Crystal  Space group  System  Method  Result  experiment
V  Im-3m  at 6 GPa  DFT (PBEsol)  lattice constant a 2.931 Å; density ρ 6.716 g/cm3; mean nearest-neighbor separation 2.539 Å; shortest V–neighbor distance in the first coordination shell 2.539 Å; longest center-to-vertex distance in the V coordination polyhedron 2.539 Å; relative volume change -2.848 %  V (Im-3m) at ambient pressure: a = 3.024 Å (298 K, X-ray diffraction); V (bcc, Im-3m) at ambient pressure: density = 6.1 g/cm³
TaGaSr₂O₆  I4/m  -  DFT (PBEsol)  lattice constant a 5.541 Å; unit-cell parameter c 7.932 Å; density ρ 7.117 g/cm3; mean nearest-neighbor separation 2.103 Å  a = 5.575, c = 7.895 Å (298 K, diffraction)
zinc-blende AlAs  -  external pressure of 8 GPa  DFT (PBEsol)  lattice constant a 5.503 Å; density ρ 4.061 g/cm3; mean nearest-neighbor separation 2.383 Å; shortest Al–neighbor distance in the first coordination shell 2.383 Å; longest center-to-vertex distance in the Al coordination polyhedron 2.383 Å; relative volume change -8.746 %  AlAs (sphalerite, F-43m) at ambient pressure: density = 3.732 g/cm³ (293 K, X-ray density); AlAs (zincblende, F-43m) at ambient pressure: a = 5.661 Å (298 K)
ZnSiN₂  R3̄m  -  DFT (PBEsol)  lattice constant a 2.818 Å; unit-cell parameter c 14.88 Å; density ρ 5.912 g/cm3; mean nearest-neighbor separation 1.984 Å; shortest N–neighbor distance in the first coordination shell 1.915 Å; longest center-to-vertex distance in the N coordination polyhedron 1.915 Å  -
Ga₂Y  P6/mmm  +2.4% isotropic strain within the (0001) plane  DFT (PBEsol)  lattice constant a 4.260 Å; unit-cell parameter c 3.812 Å; density ρ 6.330 g/cm3; mean nearest-neighbor separation 2.677 Å; shortest Y–neighbor distance in the first coordination shell 3.112 Å; longest center-to-vertex distance in the Y coordination polyhedron 3.112 Å  unstrained Ga2Y (P6/mmm): a = 4.211, c = 4.112 Å (diffraction)
Li₃Sb  Fm3̄m  external pressure of 4.5 GPa  DFT (r2SCAN)  lattice constant a 6.298 Å; density ρ 3.791 g/cm3; mean nearest-neighbor separation 2.727 Å; shortest Li–neighbor distance in the first coordination shell 2.727 Å; longest center-to-vertex distance in the Li coordination polyhedron 2.727 Å; relative volume change -10.36 %  Li3Sb (β, Fm-3m) at ambient pressure: density = 3.29 g/cm³; Li3Sb (β, cubic, Fm-3m) at ambient pressure: a = 6.56 Å
hexagonal diamond Si  P6₃/mmc  -  DFT (PBEsol)  lattice constant a 3.827 Å; unit-cell parameter c 6.324 Å; density ρ 2.326 g/cm3; mean nearest-neighbor separation 2.348 Å; shortest Si–neighbor distance in the first coordination shell 2.348 Å; longest center-to-vertex distance in the Si coordination polyhedron 2.366 Å  a = 3.8, c = 6.28 Å (δ, hP4, metastable, decompressed from β-Si); Si (diamond type, Fd-3m): density = 2.33 g/cm³
alpha-KHF₂  -  external pressure of 16 GPa  DFT (PBEsol)  lattice constant a 5.224 Å; unit-cell parameter c 5.948 Å; density ρ 3.195 g/cm3; mean nearest-neighbor separation 1.464 Å; shortest K–neighbor distance in the first coordination shell 2.479 Å; longest center-to-vertex distance in the K coordination polyhedron 2.479 Å  KHF2 (tetragonal, I4/mcm) at ambient pressure: a = 5.67, c = 6.81 Å; KHF2 (α, I4/mcm) at ambient pressure: density = 2.37 g/cm³ (relative density)
CdAs₂  I4₁22  external pressure of 1.5 GPa  DFT (PBEsol)  lattice constant a 7.847 Å; unit-cell parameter c 4.657 Å; density ρ 6.075 g/cm3; mean nearest-neighbor separation 2.520 Å; shortest Cd–neighbor distance in the first coordination shell 2.663 Å; longest center-to-vertex distance in the Cd coordination polyhedron 2.663 Å  CdAs2 (I4122) at ambient pressure: a = 7.95, c = 4.67 Å (powder, X-ray diffraction), density = 5.8 g/cm³ (directly measured)
Sr₂Si  Pnma  -  DFT (PBEsol)  lattice constant a 7.962 Å; unit cell dimension b 5.087 Å; unit-cell parameter c 9.475 Å; density ρ 3.519 g/cm3; mean nearest-neighbor separation 3.163 Å  a = 8.13, b = 5.16, c = 9.54 Å (diffraction, on the paper's own axes)
Cu₂LiGe  Fm3̄m  -  DFT (PBEsol)  lattice constant a 5.812 Å; density ρ 6.992 g/cm3; mean nearest-neighbor separation 2.517 Å  a = 5.892 Å (diffraction)
rock-salt TiN  Fm-3m  +1.6% uniaxial strain along [111]  DFT (PBEsol)  lattice constant a 4.215 Å; density ρ 5.490 g/cm3; mean nearest-neighbor separation 2.107 Å; shortest N–neighbor distance in the first coordination shell 2.107 Å; longest center-to-vertex distance in the N coordination polyhedron 2.107 Å; average lateral strain -0.417 %  unstrained TiN (NaCl type, Fm-3m): a = 4.235 Å; unstrained TiN (face-centred cubic, Fm-3m): density = 5.43 g/cm³
tetragonal YC2  I4/mmm  -1% uniaxial strain along [001]  DFT (PBEsol)  lattice constant a 3.628 Å; unit-cell parameter c 6.087 Å; density ρ 4.681 g/cm3; mean nearest-neighbor separation 1.663 Å; shortest C–neighbor distance in the first coordination shell 1.297 Å; longest center-to-vertex distance in the C coordination polyhedron 1.297 Å  unstrained YC2 (I4/mmm): a = 3.664, c = 6.169 Å (diffraction), density = 4.58 g/cm³ (X-ray density)
GaAl2P3  I-4m2  +1.6% uniaxial strain along [001]  DFT (PBEsol)  lattice constant a 3.844 Å; unit-cell parameter c 16.62 Å; density ρ 2.929 g/cm3; mean nearest-neighbor separation 2.368 Å; shortest Al–neighbor distance in the first coordination shell 2.370 Å; longest center-to-vertex distance in the Al coordination polyhedron 2.372 Å  -
CaZn2P2  P-3m1  -  DFT (PBEsol)  lattice constant a 3.980 Å; unit-cell parameter c 6.716 Å; density ρ 4.195 g/cm3; mean nearest-neighbor separation 2.502 Å  a = 4.038, c = 6.836 Å (CaAl2Si2 type, X-ray diffraction)
A15 Ta₃Sb  -  -  DFT (PBEsol)  lattice constant a 5.242 Å; density ρ 15.32 g/cm3; mean nearest-neighbor separation 2.698 Å; mean Sb–neighbor distance (12 nearest neighbors) 2.930 Å  a = 5.274 Å (295 K, powder XRD)
Si2GeSn  P-4m2  +1% biaxial strain in the (001) plane  DFT (PBEsol)  lattice constant a 4.115 Å; unit-cell parameter c 5.741 Å; density ρ 4.226 g/cm3; mean nearest-neighbor separation 2.480 Å; shortest Ge–neighbor distance in the first coordination shell 2.449 Å; longest center-to-vertex distance in the Ge coordination polyhedron 2.449 Å  -
2H-SiC  -  external pressure of 6 GPa  DFT (PBEsol)  lattice constant a 3.050 Å; unit-cell parameter c 5.003 Å; density ρ 3.305 g/cm3; mean nearest-neighbor separation 1.867 Å; shortest C–neighbor distance in the first coordination shell 1.867 Å; longest center-to-vertex distance in the C coordination polyhedron 1.880 Å  SiC (2H wurtzite, P63mc) at ambient pressure: density = 3.2 g/cm³ (single crystal, X-ray density, X-ray diffraction); SiC (2H, P63mc) at ambient pressure: a = 3.08 Å (approximate value)
AlInSb₂  P4̄m2  -2.25% isotropic strain within the (001) plane  DFT (PBEsol)  lattice constant a 4.386 Å; unit-cell parameter c 6.473 Å; density ρ 5.138 g/cm3; mean nearest-neighbor separation 2.696 Å; shortest In–neighbor distance in the first coordination shell 2.787 Å; longest center-to-vertex distance in the In coordination polyhedron 2.787 Å  -
Mo₂Ti₂CN  I4̄m2  -  DFT (PBEsol)  lattice constant a 4.198 Å; unit-cell parameter c 8.425 Å; density ρ 7.017 g/cm3; mean nearest-neighbor separation 2.014 Å  -
GaTi₂  P6₃/mmc  -1.5% isotropic strain within the (0001) plane  DFT (PBEsol)  lattice constant a 4.408 Å; unit-cell parameter c 5.433 Å; density ρ 6.011 g/cm3; mean nearest-neighbor separation 2.602 Å; shortest Ti–neighbor distance in the first coordination shell 2.545 Å; longest center-to-vertex distance in the Ti coordination polyhedron 2.885 Å  unstrained GaTi2 (B8_2 (Ni2In type), P63/mmc): a = 4.514 Å
AlGaAs₂  P3m1  external pressure of 8 GPa  DFT (PBEsol)  lattice constant a 3.888 Å; unit-cell parameter c 6.411 Å; density ρ 4.877 g/cm3; mean nearest-neighbor separation 2.387 Å; shortest Ga–neighbor distance in the first coordination shell 2.392 Å; longest center-to-vertex distance in the Ga coordination polyhedron 2.396 Å  -
B2 TiRu  Pm3̄m  -  DFT (r2SCAN)  lattice constant a 3.069 Å; density ρ 8.553 g/cm3; mean nearest-neighbor separation 2.658 Å; mean Ti–neighbor distance (8 nearest neighbors) 2.658 Å  a = 3.06 Å
HfSiC2  P3m1  +0.8% biaxial strain in the (0001) plane  DFT (PBEsol)  lattice constant a 3.392 Å; unit-cell parameter c 5.271 Å; density ρ 7.292 g/cm3; mean nearest-neighbor separation 1.948 Å; shortest C–neighbor distance in the first coordination shell 1.847 Å; longest center-to-vertex distance in the C coordination polyhedron 2.233 Å  -
D022 Al₃Ti  -  uniaxial strain ∥ [110]: -1%  DFT (PBEsol)  lattice constant a 3.798 Å; unit-cell parameter c 8.564 Å; density ρ 3.463 g/cm3; mean nearest-neighbor separation 2.672 Å; shortest Al–neighbor distance in the first coordination shell 2.672 Å; longest center-to-vertex distance in the Al coordination polyhedron 2.862 Å  unstrained Al3Ti (D0_22, I4/mmm): a = 3.844, c = 8.596 Å; unstrained Al3Ti (I4/mmm): density = 3.35 g/cm³
cristobalite-like BPO₄  -  external pressure of 16 GPa  DFT (PBEsol)  lattice constant a 3.935 Å; unit-cell parameter c 6.699 Å; density ρ 3.387 g/cm3; mean nearest-neighbor separation 1.463 Å; shortest O–neighbor distance in the first coordination shell 1.450 Å; longest center-to-vertex distance in the O coordination polyhedron 1.530 Å  BPO4 (I-4) at ambient pressure: a = 4.33 Å (powder, X-ray diffraction); BPO4 (high-cristobalite type, I-4) at ambient pressure: density = 2.76 g/cm³ (flotation)
fluorite-type PtGa2  Fm-3m  -  DFT (PBEsol)  lattice constant a 5.922 Å; density ρ 10.70 g/cm3; mean nearest-neighbor separation 2.564 Å; shortest Ga–neighbor distance in the first coordination shell 2.564 Å; longest center-to-vertex distance in the Ga coordination polyhedron 2.564 Å  a = 5.92 Å (fluorite, 298 K)
half-Heusler PdScSb  F4̄3m  external pressure of 6 GPa  DFT (PBEsol)  lattice constant a 6.194 Å; density ρ 7.635 g/cm3; mean nearest-neighbor separation 2.682 Å; shortest Sc–neighbor distance in the first coordination shell 2.682 Å; longest center-to-vertex distance in the Sc coordination polyhedron 2.682 Å; relative volume change -4.691 %  -
RuO₂  P4₂/mnm  -  DFT (PBEsol)  lattice constant a 4.466 Å; unit-cell parameter c 3.092 Å; density ρ 7.167 g/cm3; mean nearest-neighbor separation 1.933 Å; shortest O–neighbor distance in the first coordination shell 1.933 Å; longest center-to-vertex distance in the O coordination polyhedron 1.972 Å  a = 4.497, c = 3.105 Å (rutile), density = 6970 kg/m³ (tetragonal, 298 K)
Zr₂Si  I4/mcm  -  DFT (PBEsol)  lattice constant a 6.555 Å; unit-cell parameter c 5.265 Å; density ρ 6.183 g/cm3; mean nearest-neighbor separation 2.744 Å  a = 6.609 Å (tetragonal), density = 5.99 g/cm³
PtZrGe  F4̄3m  external pressure of 12 GPa  DFT (PBEsol)  lattice constant a 5.997 Å; density ρ 11.06 g/cm3; mean nearest-neighbor separation 2.597 Å; shortest Zr–neighbor distance in the first coordination shell 2.597 Å; longest center-to-vertex distance in the Zr coordination polyhedron 2.597 Å; relative volume change -6.293 %  -
β-TeO₃  -  -  DFT (r2SCAN)  lattice constant a 4.936 Å; unit-cell parameter c 13.06 Å; density ρ 6.348 g/cm3; mean nearest-neighbor separation 1.914 Å  a = 4.908, c = 13.061 Å (diffraction), density = 5.1 g/cm³